With r2SCAN+D3(BJ), we obtain for a sheet of Y2CBr2 (R-3m) (2 layers) an ionization potential of 5.87 eV.

Calculations on WCoP2 (P6_3/mmc) with HSEsol (remark: doubtful) yield a DOS near E_F (about ±0.2 eV) of 0.337 states/eV per atom.

With SevenNet-0+D3(BJ) (machine-learned potential), we obtain for Pb on the Al site (next to 1 In and 3 Se) in AlGa2InSe4 (P3m1) (1 in 6) a substitution energy E_sub of 0.80 eV.

Calculations on a (11-20) slab of CuPt2Co (R3m) (6.7 Å film) with r²SCAN yield a DOS near E_F (about ±0.2 eV) of 0.695 states/eV per atom, an electron spin polarization in an energy window around E_F of -25.59 % and a largest on-site spin moment of 2.210 Bohr magnetons.

With HISS+SOC, we obtain for a (100) slab of NbHfAlO6 (P4_2nm) (7.0 Å film) a calculated E_gap of 4.87 eV.

With r2SCAN-L, we obtain for neutral Sc on the Pt site (14-fold site) in Pt3Sc2Mg2 (R-3m) (49-atom cell) a DOS near E_F (about ±0.4 eV) of 0.509 states/eV per atom.

Calculations on the (100) surface of InAl2NP2 (I-4m2) (3.7 Å film) with HISS (remark: doubtful: it includes the strain energy of another functional's geometry) yield an E_surf of 0.69 J/m2.

With WC, we obtain for Ga3PdNi2Mg3 (P-6) a DOS near E_F (about ±0.4 eV) of 0.446 states/eV per atom.

With PBEsol, we obtain for ScLuLi4K2Sb4 (C2/m) a m_h* (harmonic average over directions) of 0.332 m0, an isotropic shear modulus μ (Hill approximation) of 21.14 GPa, an E_Hill of 50.86 GPa, an ω_max(Γ) of the simulation cell of 440.3 cm^-1, a KLi2LuSb2–KLi2ScSb2 mixing energy (P-3m1 endmembers as reference) of 2.068 meV per atom and a Poisson's ratio (Hill) of 0.203.

With vdW-DF2, we obtain for a (11-20) slab of AuPd2Pt (C2/m) (5.6 Å film) a calculated E_gap of 0.00 eV.

Calculations on a (110) slab of zinc-blende ZnTe (4.3 Å film) with PBEsol yield an ionization potential of 5.35 eV. Experiment gives it an ionisation energy of 5.76 eV ((110) face).

With r²SCAN, we obtain for a (100) slab of Co2CaSi2N (I4/mmm) (7.4 Å film) an E_surf of 1.97 J/m2.

Calculations on a (311) slab of fluorite-type In2Au (5.9 Å film) with LDA (remark: doubtful: it includes the strain energy of another functional's geometry) yield an E_surf of 0.99 J/m2.

Calculations on PbAl7Ir4Ta4 (C2/m) (far pair) with r2SCAN+SOC yield a DOS near E_F (about ±0.4 eV) of 0.324 states/eV per atom.

With HISS, we obtain for a (010) slab of ordered Rb0.6Li0.4I (Immm) (9.1 Å film) (remark: doubtful: it includes the strain energy of another functional's geometry) an E_surf of 0.10 J/m2.

Calculations on a (10-10) slab of AlNiHf (P-62m) (11.8 Å film) with PBEsol yield a DOS near E_F (about ±0.2 eV) of 0.595 states/eV per atom.

With HSE06, we obtain for Ga substituting for Si in NbCoSi (P4/nmm) (1 in 8) a DOS near E_F (about ±0.4 eV) of 0.296 states/eV per atom.

With r²SCAN, we obtain for Ge substituting for Sb in AuSnSb (P213) (1 in 8) a DOS near E_F (about ±0.4 eV) of 0.381 states/eV per atom.

Calculations on Ca on the In site in NaCl-type InP (1 in 16) with r2SCAN+SOC yield a DOS near E_F (about ±0.4 eV) of 0.464 states/eV per atom.

With PBEsol, we obtain for O on the B site in Cr23C6-type Fe23B6 (1 in 6) an electron spin polarization in an energy window around E_F of -14.91 %, a total spin moment m_s of the cell of 50.05 Bohr magnetons and a largest on-site spin moment of 2.554 Bohr magnetons.

Calculations on Sb substituting for S (next to 1 Cu and 1 S) in CsCuS4 (P212121) (1 in 32) with PBEsol yield a lattice parameter a of 5.192 Å, a unit cell dimension b of 8.821 Å, a lattice constant c of 13.56 Å, a ⟨d⟩ from the doped site to its 2 NNs of 2.463 Å and a relative change in volume per atom of 1.657 %.

With SevenNet-0 (machine-learned potential), we obtain for Al6Co2Pt2RhRu (I4mm) a ΔH_f of -0.88 eV/atom.

With r²SCAN, we obtain for Pb on the Ga site (site 3 of 5) in AlGa5P4As2 (Pm) (5% Pb) a lattice parameter a of 6.809 Å, a unit cell dimension b of 3.938 Å, a lattice constant c of 9.616 Å, a ⟨d⟩ from the doped site to its 4 NNs of 2.682 Å and a relative change in volume per atom of 1.883 %.

Calculations on a neutral Cd-site vacancy (site 5 of 7) in ZnCd7Se5Te3 (P3m1) (48-atom cell) with CAM-B3LYP (remark: doubtful) yield a calculated largest energy gap near the Fermi level of 1.240 eV and a total spin moment m_s of the cell of 0.000 Bohr magnetons.

With TM, we obtain for Br substituting for Se (site 2 of 3) in Na2GeSe3 (P21/c) (1 in 24) a total spin moment m_s of the cell of 0.998 Bohr magnetons and a largest on-site spin moment of 0.236 Bohr magnetons.

With PBEsol+DMFT, we obtain for Ga substituting for Al in MnAlSi (P4/nmm) (1 in 8) a largest local d moment surviving at long times in the paramagnet of 1.748 Bohr magnetons and a max. instantaneous d moment of 2.449 Bohr magnetons.

Calculations on Bi on the Sn site in SnAuZr6 (Pm-3) (1 in 4) with PBEsol yield a DOS near E_F (about ±0.4 eV) of 0.844 states/eV per atom.

With HSE06+D3(BJ), we obtain for Sn4ZrS2Se8 (P3m1) a calculated largest energy gap near the Fermi level of 1.189 eV and a calculated energy gap between occupied and unoccupied states of 1.189 eV.

With HSE06, we obtain for a (10-10) slab of ZrY2N3 (P-3m1) (11.6 Å film) a calculated E_gap of 0.00 eV.

With HSE06, we obtain for Li on the Zn site in a sheet of In2ZnSe4 (1 in 4) (remark: doubtful) an E_vac − E_F of 7.09 eV.

With r²SCAN, we obtain for Cs2WOBr5 (I4mm) a V/N of 34.2 Å³ per atom.

Calculations on the (10-10) surface of In2GaP2As (P-3m1) (9.9 Å film) with AM05 yield a DOS near E_F (about ±0.2 eV) of 0.250 states/eV per atom.